First-principles data

compound	symmetry	system	theory	result	experiment
In2GaAlAs4	Pm	-1.5% biaxial strain in the (100) plane	hybrid DFT (HSE06)	calculated lowest direct bandgap 0.713 eV	-
SnZnSe2	-	sheet	DFT-PBEsol	calculated band gap Eg 1.23 eV	-
In2PN	P-4m2	-	DFT-PBE	softest optical mode frequency at q = 0 (negative if unstable) 84.99 cm-1	-
BaHfInSi2	Cmmm	at 1 GPa	DFT (r2SCAN)	DOS near EF (about ±0.2 eV) 0.349 states/eV per atom	-
β1-Cu3Al	-	-	DFT-PBE	DOS near EF (about ±0.2 eV) 0.273 states/eV per atom; Fermi velocity averaged over the Fermi surface 11.66 10⁵ m/s	-
YAlO3	R-3c	+1.5% biaxial strain in the (0001) plane, other dimensions held	PET-MAD-S 1.6 (machine-learned potential)	softest optical mode frequency at q = 0 (negative if unstable) -46.18 cm-1	-
δ′-Ti2N	I4_1/amd	under biaxial strain of +1.5% in the (001) plane	DFT-PBE	volume 13.0 A^3/atom	unstrained Ti2N (I41/amd): volume 12.58 Å³/atom (diffraction)
In2S2Se	P-3m1	-	AM05	DOS near EF (about ±0.2 eV) 0.341 states/eV per atom	-